Calculated properties

Within PET-OMat-S (machine-learned potential), lanthanum monosilicide [Cmcm, no. 63] is found to have a cell volume per atom of 26 Å³ per atom. Measurements on LaSi (Pnma) find a volume of 25.16 Å³/atom (diffraction).
Li2CuO2 [C2/c] (-0.5% uniaxial strain along [100]) was studied in SevenNet-0 (machine-learned potential), where its cell volume per atom equals 11 Å³ per atom. In experiments on unstrained Li2CuO2 (Immm), the volume is 9.80 Å³/atom (diffraction).
Ge2 La1 Mg2 [P-3m1, no. 164] was studied in DFT (PBEsol), where its cell volume per atom equals 24 Å³ per atom.
Cd2 S1 Se1 [C2/m, no. 12] was studied in DFT (PBEsol), where its cell volume per atom equals 21 Å³ per atom.
Within DFT (r2SCAN), Ga1 N4 Sb3 [P-43m, no. 215] is found to have a cell volume per atom of 17 Å³ per atom.
NaLiGa2Se4 [C2221] (+1% uniaxial strain along [010]) was studied in DFT (PBEsol), where its cell volume per atom equals 26 Å³ per atom.
Hf1 N2 Ta1 [P-6m2, no. 187] (under uniaxial strain of +1.5% in the [0001] direction) was studied in DFT (PBE), where its cell volume per atom equals 11 Å³ per atom.
Mg3 O8 Zn5 [Pm, no. 6] (under uniaxial strain of +1% in the [001] direction) was studied in PET-OMAD-S+D3(BJ) (machine-learned potential), where its cell volume per atom equals 12 Å³ per atom.
hexagonal close-packed niobium metal was studied in DFT (PBE), where its cell volume per atom equals 19 Å³ per atom. Measurements on Nb (Im-3m) find a volume of 17.98 Å³/atom (diffraction).
Fe4SbAs [P4mm] was studied in PET-OMat-S (machine-learned potential), where its cell volume per atom equals 15 Å³ per atom.
Within DFT (PBEsol), Ir1 Ni1 Si2 V2 [R3m, no. 160] is found to have a cell volume per atom of 14 Å³ per atom.
ThCr2Si2-type Co2TlS2 [I4/mmm, no. 139] was studied in DFT (PBE), where its cell volume per atom equals 18 Å³ per atom. Experiment gives it a volume of 18.13 Å³/atom (diffraction).
Within DFT (PBE), Mo1 N6 W5 [P-6m2, no. 187] (+1% equibiaxial strain in (0001)) is found to have a cell volume per atom of 10 Å³ per atom.
Within DFT (PBEsol), Al2AsSb [Cm] (Cm order with 50% unlike pairs) is found to have a cell volume per atom of 26 Å³ per atom.
NaBi2NbO6 [P4mm] was studied in DFT-LDA, where its cell volume per atom equals 14 Å³ per atom.
trinickel tetrasulfide [Fd-3m, no. 227] was studied in PET-OMat-S (machine-learned potential), where its cell volume per atom equals 15 Å³ per atom. In experiments on it, the volume is 16.05 Å³/atom (diffraction).